At the DFT-r2SCAN level, BaPdGeSi₂ (space group I4mm) shows a rigidity modulus of 43.8 GPa, a modulus of elasticity of 110 GPa, a Poisson coefficient of 0.26, a calculated density of 5.99 g/cm3, a bulk modulus B of 75.7 GPa and an elastic anisotropy (universal index) of 0.13. According to DFT-r2SCAN, L12 Pt₃Ga has a heat of formation of -0.5 eV per atom. Experiment gives it a formation enthalpy of -165 kJ/mol (powder, direct synthesis calorimetry at 1373 K).